HSE run on SrZrSeO₆ (space group No. 149) finished: computed E_gap = 3.92 eV
GGA-PBEsol run on In₃Al₂P₃As₂ (space group No. 160), -2.4% equibiaxial strain in (0001) finished: directional harmonic mean hole mass ⟨1/m_h*⟩⁻¹ = 0.173 m0, strain energy E_s = 13.18 meV per atom, mean biaxial stress (tension positive) = -3.691 GPa
GGA-PBEsol run on CeCoSi (space group No. 129) finished: degree of spin polarisation around E_F = 76.29 %, highest spin magnetic moment among all atomic sites = 0.611 Bohr magnetons
PBEsol+DMFT run on MnFe₂PtNi₂ (space group No. 10) finished: maximum long-time d-shell magnetic moment in the paramagnetic phase = 3.336 Bohr magnetons, max. instantaneous d moment = 3.542 Bohr magnetons
GGA-PBEsol run on Mn2NiIn3 (space group P4/mmm), +3% biaxial strain in the (110) plane finished: length of lattice vector a = 3.010 angstrom, unit cell dimension c = 10.99 angstrom, volumetric mass density = 8.567 g/cm³, mean distance to the closest neighbouring atom = 2.737 angstrom, smallest first-neighbour distance of nickel = 2.659 angstrom, maximum first-shell bond length around nickel = 3.010 angstrom
LDA run on FeRhPtNi (space group Pmmm) finished: N(E) within ~0.2 eV of E_F = 0.913 states/eV per atom, mean Fermi speed = 3.148 10⁵ m/s, degree of spin polarisation around E_F = 8.20 %, highest spin magnetic moment among all atomic sites = 3.031 Bohr magnetons
GGA-PBEsol run on SrRuO3 (space group I4/mcm), -1.2% biaxial strain in the (100) plane finished: N(E) within ~0.2 eV of E_F = 0.596 states/eV per atom, degree of spin polarisation around E_F = -17.93 %, highest spin magnetic moment among all atomic sites = 1.011 Bohr magnetons; vs lab value: SrRuO3 (Pnma): ordered moment = 1.4 μB (for Ru, at a low temperature, by neutron diffraction, on a powder)
HSE run on FeCo₂Rh (space group No. 139) (remark: doubtful: the run may have ended in a false, metastable or unconverged electronic or spin state) finished: formation enthalpy = -0.25 eV/atom
r2SCAN+rVV10 run on TaNi (space group No. 51) finished: computed E_gap = 0.00 eV
OFR2 run on TaWCo₄Al₂ (space group No. 123) finished: N(E) within ~0.2 eV of E_F = 0.343 states/eV per atom, degree of spin polarisation around E_F = 52.80 %, highest spin magnetic moment among all atomic sites = 1.165 Bohr magnetons
r²SCAN run on HfCrNb₂C₄ (space group No. 12), at the lattice parameters of TiCrNb₂C₄ finished: N(E) within ~0.2 eV of E_F = 0.266 states/eV per atom, degree of spin polarisation around E_F = -6.60 %, highest spin magnetic moment among all atomic sites = 2.215 Bohr magnetons
HSE run on Sc₄Ag₂HgAl (space group No. 166) finished: N(E) within ~0.2 eV of E_F = 0.490 states/eV per atom, ν_VRH = 0.315, speed of sound (longitudinal, polycrystalline) = 4.577 km/s, transverse elastic wave velocity in the polycrystal = 2.380 km/s, Debye temperature from elastic constants = 289.9 K
LDA run on Y₃GaO (space group No. 221) finished: N(E) within ~0.2 eV of E_F = 0.517 states/eV per atom, G_Hill = 57.13 GPa, Hill Young's modulus E_H = 143.8 GPa, elastic tensor component C11 = 191.3 GPa, elastic tensor component C12 = 53.61 GPa, elastic tensor component C44 = 50.42 GPa
LDA run on Cu₃Se₂ (space group No. 155), at the lattice parameters of Pd₃Se₂ finished: N(E) within ~0.2 eV of E_F = 1.009 states/eV per atom
r2SCAN+D3(BJ) run on HfZrI₄Cl₂ (space group No. 5), -2% equibiaxial strain in (001) finished: mean atomic volume = 34.2 A^3/atom
r²SCAN run on SrTlO₆Cl (space group No. 149) (remark: doubtful: two programs disagree under PBEsol) finished: formation enthalpy = -0.54 eV/atom